Calculated properties

Ti2ZrVGe2 (P-4m2, #115) / PET-MAD-S 1.6 (machine-learned potential) / mean atomic volume: 16.8 Å3/atom
TeO3 (R-3c, #167), +1.6% uniaxial strain parallel to [0001] / r²SCAN / strain averaged over the two transverse directions: -0.705 %
ZrRuTe (F-43m) / AM05 (remark: doubtful) / me*: 0.45 m₀
MgZnO2 (Pmmn) / GGA-PBEsol / theoretical band gap Eg: 2.38 eV; vs measured: MgZnO2 (alloy, P63mc): band gap 4.5 eV (film)
ZnCd2HgS3Se (Pm, #6) / MACE-MPA-0 (machine-learned potential) / compression modulus: 50 GPa
wurtzite GaN, ε_biax = +3% in the (10-10) plane / LDA / relative permittivity εr (electronic contribution, averaged over directions): 6.146 / mean long-wavelength refractive index: 2.479; vs measured: unstrained GaN (wurtzite, P63mc): electronic permittivity 5.35 (high-frequency), refractive index 2.35 (at 1000 nm)
alpha-TeO2, (110) in-plane biaxial strain of -3%, no out-of-plane cell relaxation / HSE / theoretical band gap Eg: 3.98 eV; vs measured: TeO2 (P41212): optical gap 3.69 eV (from a Tauc plot for an indirect gap, at room temperature, by diffuse reflectance, on a powder)
GaAl4P2As3 (I-4m2) / HISS / theoretical band gap Eg: 2.45 eV
Ni3AgAu2In6 (R-3, #148), ε_biax = +1.5% in the (0001) plane / r²SCAN / lattice constant a: 7.342 Å / c-axis length: 15.51 Å / volumetric mass density: 9.406 g/cc / average nearest-neighbor distance: 2.622 Å / minimum first-shell distance around In: 2.661 Å / maximum first-shell In–neighbour separation r_max: 2.886 Å
Lu6WS12 (R-3, #148) / HSE / theoretical Eg^dir: 1.349 eV
TiSi2C3 (Imm2, #44) / HSE / mean atomic volume: 11.2 Å3/atom
Li3PSe4 (I-42m) / GGA-PBEsol / C13: 26.62 GPa / C33: 28.65 GPa / C44: 14.09 GPa / isotropic Poisson ratio (VRH): 0.373 / speed of sound (longitudinal, polycrystalline): 3.423 km/s / isotropic aggregate VS: 1.540 km/s
La4Ag3Zn (P4/mmm, #123), pressurized to 2 GPa / r²SCAN / electronic density of states near the Fermi level (within about 0.2 eV): 0.870 states/eV per atom
Mg6Si2N (Fm-3m, #225) / GGA-PBEsol / E_f: -0.28 eV/atom
NbRuSi (P-6m2, #187), ε_biax = +2% in the (10-10) plane / BLYP / theoretical band gap Eg: 0.00 eV; vs measured: unstrained NbRuSi (TiFeSi type, oI36, Ima2): band gap 0 eV (a metal, no gap)
4H-Ag (P6_3/mmc, #194), -2.4% uniaxial strain parallel to [11-20] / r²SCAN (remark: doubtful) / elastic strain energy: 3.544 meV atom⁻¹